Simulation summary

At the PBEsol level, ordered TaGe0.5Si1.5 in P4mm (on the lattice of W2GeSi3) shows a density of states within about 0.2 eV of the Fermi level of 0.260 states/eV per atom, a Drude plasma energy (mean over directions) of 5.741 eV, a Drude plasma energy (in the basal plane) of 6.055 eV, a Drude plasma energy (along c) of 5.055 eV, a resistivity times mean free path, ρλ (mean over directions) of 12.49 10⁻¹⁶ Ω m² and a resistivity times mean free path, ρλ (in the basal plane) of 11.55 10⁻¹⁶ Ω m².
At the PBE level, bcc rubidium (at 3 GPa) shows a density of states within about 0.2 eV of the Fermi level of 0.849 states/eV per atom, a mean Fermi velocity of 6.502 10⁵ m/s, a Drude plasma energy (mean over directions) of 4.271 eV and a resistivity times mean free path, ρλ (mean over directions) of 18.50 10⁻¹⁶ Ω m². Measurements on Rb (Im-3m) at ambient pressure find a plasma energy of 3.65 eV (from optical plasma edge, core polarisation neglected).
According to PBEsol, SrGe4 in I4/mmm (remark: doubtful) has a density of states within about 0.2 eV of the Fermi level of 0.372 states/eV per atom.
At the LDA level, Pt2Ga3 in P-3m1 (on the lattice of Pt2Al3) shows a density of states within about 0.2 eV of the Fermi level of 0.216 states/eV per atom.
At the PBE level, AuBiIn in F-43m shows a density of states within about 0.2 eV of the Fermi level of 0.612 states/eV per atom and a mean Fermi velocity of 7.994 10⁵ m/s.
According to PBE, TiMoVC2 in R3m has a density of states within about 0.2 eV of the Fermi level of 0.417 states/eV per atom.
According to PBEsol, α-titanium has a density of states within about 0.2 eV of the Fermi level of 1.066 states/eV per atom, a mean Fermi velocity of 2.748 10⁵ m/s, a Drude plasma energy (mean over directions) of 3.938 eV, a Drude plasma energy (in the basal plane) of 3.906 eV, a Drude plasma energy (along c) of 4.002 eV and a resistivity times mean free path, ρλ (mean over directions) of 11.40 10⁻¹⁶ Ω m². Experimentally, Ti (P63/mmc) has a plasma energy of 2.52 eV (Drude fit by eye to infrared optical constants).
At the WC level, Al2BSb3 in P3m1 shows a density of states within about 0.2 eV of the Fermi level of 0.041 states/eV per atom.